Calculated properties

Ga5InTe6 (Cm), atomically thin sheet, 1 layer by PBE+D3(BJ) → computed smallest direct gap 1.728 eV
(110)-oriented indium nitride surface (F-43m), 14.1 Å film by HSE06 → computed smallest direct gap 0.912 eV; vs observed: bulk InN (zincblende, F-43m): band gap 0.61 eV (direct)
(11-20)-oriented rhombohedral AlBiO3 surface, 8.1 Å film by HSE06@PBE → computed smallest direct gap 4.062 eV
(11-20)-oriented wurtzite aluminum arsenide surface, 16.2 Å film by PBE → computed smallest direct gap 1.700 eV; vs observed: bulk AlAs (F-43m): smallest direct gap 3.13 eV (Γ point)
HfSSe (P3m1) by MS2 → computed smallest direct gap 1.759 eV
silver chloride, (001)-oriented slab, about 11 Å thick, with Na for the outermost Ag by r2SCAN → computed smallest direct gap 3.730 eV
(10-10)-oriented zinc oxide surface, 5.7 Å film by HSE06@PBE → computed smallest direct gap 2.948 eV; vs observed: bulk ZnO (wurtzite, P63mc): band gap 3.44 eV (low temperature)
platinum dioxide (P63mc), atomically thin sheet, 2 layers by PBE0@PBE → computed smallest direct gap 4.342 eV
(11-20)-oriented Al2CS surface (R3m), 3.5 Å film by r2SCAN → computed smallest direct gap 2.218 eV
Mo2S3Se (C2/m), atomically thin sheet, 1 layer by HSE06@PBE → computed smallest direct gap 2.234 eV
Li2PdO2 (Immm) by PBEsol → computed smallest direct gap 1.620 eV
beta-GaSe (P63/mmc), sheet, 3 layers by GLLB-SC → computed smallest direct gap 2.241 eV; vs observed: bulk GaSe (P63/mmc): smallest direct gap 1.97 eV (powder, diffuse reflectance)
(010)-oriented orthorhombic silver indium sulfide surface, 8.2 Å film by HSE06@PBE → computed smallest direct gap 2.322 eV; vs observed: bulk AgInS2 (orthorhombic, Pna21): band gap 1.96 eV (single crystal)
(110)-oriented yttrium orthovanadate surface (I41/amd), 7.5 Å film by HSE06 → computed smallest direct gap 4.245 eV; vs observed: bulk YVO4 (I41/amd): band gap 3.78 eV (optical absorption)
arsenic triselenide (P21/c) by HSE06 (remark: doubtful: the k-points may have missed a band edge, or a crossing of bands) → computed smallest direct gap 1.847 eV; vs observed: As2Se3 (phase not stated): smallest direct gap 2.2 eV (single crystal, optical absorption and photoconduction)
(100)-oriented SiGeN2O surface (P21), 4.8 Å film by HSE06@PBE → computed smallest direct gap 4.080 eV
(010)-oriented GeSi3O8 surface (Immm), 9.1 Å film by HSE06@PBE → computed smallest direct gap 4.799 eV
(111)-oriented cesium tin(IV) iodide double perovskite surface, 13.9 Å film by PBE0@PBE → computed smallest direct gap 1.933 eV
(100)-oriented AlNO4 surface (I-4), 6.9 Å film by PBE+D3 → computed smallest direct gap 2.350 eV
Li2MgZrO4 (I-4m2), (100) surface, 6.3 Å film by r2SCAN → computed smallest direct gap 3.446 eV
SnO2 (P3221), (0001) surface, 10.4 Å film by PBEsol → computed smallest direct gap 1.766 eV; vs observed: bulk SnO2 (P42/mnm): band gap 3.5 eV (approximate)
hafnium oxide (P42/nmc) by LDA → computed smallest direct gap 4.619 eV; vs observed: HfO2 (phase not stated): smallest direct gap 5.9 eV
CdI2-type hafnium diselenide, atomically thin sheet, 5 layers by r2SCAN → computed smallest direct gap 1.698 eV; vs observed: bulk HfSe2 (1T, P-3m1): smallest direct gap 2.02 eV (reflectivity)
(100)-oriented zirconium titanate surface (Pmn21), 7.8 Å film by HSE06 → computed smallest direct gap 5.471 eV; vs observed: bulk ZrTiO4 (alloy, Pbcn): band gap 3.65 eV (diffuse reflectance at room temperature)